Computed values

| Compound | Space group | Theory | Computed band gap [eV] | observed |
|---|---|---|---|---|
| Y$_{16}$AlSi$_{11}$ | P$\bar{4}$ | r2SCAN meta-GGA | 0.0 | - |
| HfZr$_{4}$N$_{4}$ | I4/m | HSE06 hybrid DFT | 0.0 | - |
| AlAsSe | Pm | DD-r²SCANH with spin-orbit coupling | 2.0 | - |
| CuBS2 | Cmc21 | HSE06 hybrid DFT | 1.0 | CuBS2 (I-42d): optical gap = 3.61 eV (at an unstated temperature, by diffuse reflectance, on a powder) |
| (NH4)6Tl3Mg8RuF27 | #148 | HSE06 hybrid DFT | 4.2 | - |
| bismuth oxide | Fd$\bar{3}$m | HSE06 hybrid DFT | 3.9 | Bi2O3 (α): band gap = 2.85 eV (indirect) |
| AgMg$_{2}$GaSe$_{4}$ | I$\bar{4}$2m | HSE06 hybrid DFT | 2.5 | - |
| Ni2Al2Ge | P3m1 | HSE06 hybrid DFT | 0.0 | - |
| Pt$_{15}$TcPS$_{15}$ | P1 | r2SCAN meta-GGA | 0.3 | - |
| OsPt3Sb3As3Te2 | P21 | r²SCAN+rVV10 | 0.2 | - |
| Ag$_{2}$CuPO$_{4}$ | P1 | HSE06 hybrid DFT | 1.6 | - |
| Li$_{3}$Sr$_{3}$MgGa$_{5}$Al$_{8}$N$_{16}$ | P1 | HSE06 hybrid DFT | 3.3 | - |